Calculated properties

Formula & Space group & System & Functional & Remark & Theoretical band gap [eV] & experimental value \\
\hline
CuRu & P4/mmm & - & WC & - & 0.0 & - \\
ordered Ge$_{0.125}$Sn$_{0.875}$ & P-43m & +0.8% uniaxial strain along [110] & SCAN & - & 0.0 & - \\
GeSc$_2$SeTe$_3$ & Imm2 & at 1.5 GPa & HSE06 & - & 0.7 & - \\
cubic perovskite ZrCaO$_3$ & - & at 1.5 GPa & PBE0@PBE & - & 6.0 & - \\
Cs2Sr2Cl3I3 & P-4m2 & - & HSE06@PBE & - & 4.9 & - \\
cubic HfPbO$_3$ & Pm-3m & at 4 GPa, started as Pm-3m & PBEsol0 & - & 4.1 & HfPbO3 (perovskite, Pbam) at ambient pressure: band gap 3.4 eV (optical measurement) \\
K2CaC2O6 & R-3m & -1.5% biaxial strain in the (0001) plane & LDA & - & 4.2 & - \\
Li2NbOsO6 & R3 & +1.2% biaxial strain in the (0001) plane & LDA & - & 0.0 & - \\
griceite (LiF) & - & at 5 GPa & GW (G0W0@PBE) & - & 14.3 & LiF (NaCl structure, Fm-3m) at ambient pressure: band gap 13.6 eV \\
Bi$_2$GaTl & P4/mmm & at 6 GPa & PBE & - & 0.0 & - \\
Ga$_2$Li$_2$S$_3$Te & - & nanosheet, on the lattice of In2Ga2S3Te & HSE06 & doubtful: the step to a band edge, which was taken from another method's bands, may not hold here & 0.0 & - \\
InGaO3 & R3c & - & HSE06@PBE & - & 3.3 & InGaO3 (β-Ga2O3 type, C2/m): band gap 3.3 eV (approximate) \\
InScN2 & P3m1 & on the lattice of InAlN2 & SCAN & - & 2.2 & - \\
Al$_2$LuYO$_6$ & R3 & - & HSE06@PBE & - & 7.1 & - \\
TiSnY$_2$O$_6$ & R32 & - & r2SCAN & - & 0.9 & - \\
NiPd$_3$Co$_2$Fe$_2$ & P2/m & +1.6% biaxial strain in the (001) plane & PBEsol & - & 0.0 & - \\
CdI2-type SnSe$_2$ & - & +3.6% shear strain between [1-100] and [0001] & GW (G0W0@PBE) & - & 1.1 & unstrained SnSe2 (trigonal, P-3m1): band gap 0.97 eV \\
WMoTe4 & - & sheet & WC & - & 1.2 & - \\
vacancy-ordered double perovskite Cs$_2$TeCl$_6$ & - & -1.6% uniaxial strain along [110] & RPBE+D3(BJ) & - & 2.7 & unstrained Cs2TeCl6 (Fm-3m): optical gap 2.51 eV (powder, optical absorption edge) \\
Pb4S3Se & R-3m & -3% biaxial strain in the (0001) plane, other dimensions held & PBE0 & - & 0.7 & - \\
ordered InTe$_{0.5}$S$_{0.5}$ & Ama2 & - & WC & - & 0.0 & - \\
ZnCd$_2$S$_2$Se & P3m1 & +6.75% shear strain between [0001] and [1-100] & GLLB-SC & - & 1.5 & - \\
Y$_2$Se$_2$Te & I-4m2 & at 6 GPa & GW (G0W0@PBE) & doubtful: the step to a band edge, which was taken from another method's bands, may not hold here & 1.0 & - \\
HfC & P6$_3$mc & - & HSE06@PBE & - & 1.3 & - \\
cubic perovskite SnCaO$_3$ & - & - & HSE06@PBE & - & 3.1 & SnCaO3 (orthorhombic perovskite): band gap 4.4 eV \\
PbGeSiN$_4$ & Pm & - & PBE0@PBE & - & 2.3 & - \\
Mo$_3$TaN$_4$ & R-3m & - & LDA & - & 0.0 & - \\
Mg$_2$PbSeTe$_2$ & Cm & on the lattice of PbCd2SeTe2 & HSE06@PBE & - & 1.8 & - \\
SrNi2Ge2 & I4/mmm & - & optB88-vdW & - & 0.0 & band gap 0 eV (ThCr2Si2 type, a metal, no gap) \\
MgCd2ZnSe4 & Amm2 & -3.6% uniaxial strain along [100], other dimensions held & HSE06@PBE & - & 2.0 & - \\
SbNbO$_4$ & Cmmm & - & HSE06@PBE & - & 1.4 & SbNbO4 (Pna21): band gap 3.12 eV (powder) \\
BiOF & R-3m & -2.4% biaxial strain in the (0001) plane & GW (G0W0@PBE) & - & 4.0 & unstrained BiOF (P4/nmm): band gap 3.93 eV (powder, diffuse reflectance) \\